r2SCAN+rVV10 gives NiSe (P4/nmm) a density of 6.42 g/cm³, an energy above competing phases of 95 meV/atom, a cohesive energy of 4.05 eV/atom and a states at Fermi level of 0.57 per eV per atom. When NiSe (phase not stated) is measured, the density is 7.2 g/cm³ (300 K) and the cohesive energy is 728 kJ/mol, or 3.77 eV per atom (heats of formation).

DFT-r2SCAN gives Ba3CS (R3m) (remark: the magnetic order is undecided) a largest atomic moment of 0.10 μB, a magnetisation of 0.00 T, a size of the spin polarisation at Fermi level of 39 % and a lead of parallel spins over the best other order of 3 meV per magnetic atom.

DFT-PBEsol gives TiWB2 (Pmc21) a shear modulus of 236 GPa and a Young's modulus of 560 GPa.

DFT-r2SCAN predicts that the (011) surface of Li2Mn(SO4)2 (P21/c) has a surface energy of 0.39 J/m².

DFT-HSE06 predicts that Ba5Sc2Ru2O13 (Cmcm) has a calculated band gap of 2.22 eV.

DFT-r2SCAN gives BaFe2As2 (I4/mmm) a volume of 21.5 Å³ per atom. Experiment gives it a volume of 20.43 Å³/atom (293 K, diffraction).

DFT-r2SCAN gives Zr3Co2Pd2Sn3 (I-4m2) a formation energy of -0.63 eV per atom.

DFT-r2SCAN gives NbWO4 (P21) a volume of 11.4 Å³ per atom.

r2SCAN+rVV10 predicts that K3TiMn2Sb3Te (Cm) has a formation energy of -0.53 eV per atom.

r2SCAN+U+rVV10 predicts that BiFe3O6 (Pc) has a density of 7.03 g/cm³ and an energy above competing phases of 40 meV/atom.

r2SCAN+rVV10 gives Cr (Im-3m) (no spin) a formation energy of 0.24 eV per atom.

DFT-HSE06 predicts that NiN2O2F4 (C2/m) has a calculated least direct gap of 2.44 eV.

r2SCAN+U predicts that FeO (P2) has a formation energy of -1.42 eV per atom. In experiments on FeO (wüstite, Fm-3m), the formation enthalpy is -272 kJ/mol, or -1.41 eV/atom (298.15 K, actual composition about Fe0.95O).

PET-MAD, harmonic, on a structure that the potential relaxed and DFT didn't gives Hf6Ge (Cm) a lowest optical phonon at Γ (negative if imaginary) by a learned potential of -12 cm⁻¹, a highest phonon at Γ without the LO shift by a learned potential of 220 cm⁻¹, a lowest phonon among the waves that double the cell (negative if imaginary) by a learned potential of -30 cm⁻¹, a most imaginary phonon (negative, or 0 if there is none) by a learned potential of -30 cm⁻¹ and a top of the phonon spectrum by a learned potential of 221 cm⁻¹.

DFT-HSE06 predicts that Be6SiC4 (P-4m2) has a calculated least direct gap of 1.59 eV.

r2SCAN+U+rVV10 predicts that Co3TeO5 (I4/mmm) has a volume of 11.1 Å³ per atom.

DFT-r2SCAN predicts that ZnGeSiO5 (P2/c) has a formation energy of -2.17 eV per atom.

r2SCAN+U+rVV10 gives GeW2O7 (P-1) a formation energy of -2.03 eV per atom.

DFT-r2SCAN gives BiCuO3 (R3c) a bulk modulus of 127 GPa.

r2SCAN+rVV10 gives SrC2 (Pa-3) a formation energy of -0.10 eV per atom. In experiments on SrC2 (tetragonal, I4/mmm), the formation enthalpy is -84.5 kJ/mol, or -0.292 eV/atom (298 K).

r2SCAN+rVV10 gives the (22-1) surface of Mn2HgSn (C2/m) a surface energy of 0.92 J/m².

r2SCAN+rVV10 predicts that LaBiRuO5 (P21/c) has a volume of 12.8 Å³ per atom.

DFT-r2SCAN predicts that Cr4Si3 (Pna21) has a largest atomic moment of 2.75 μB, a magnetisation of 0.03 T, a size of the spin polarisation at Fermi level of 17 % and a lead of parallel spins over the best other order of -76 meV per magnetic atom.

r2SCAN+rVV10 predicts that AlTaWO7 (P21/c) has a net magnetic moment of 0.00 μB per atom.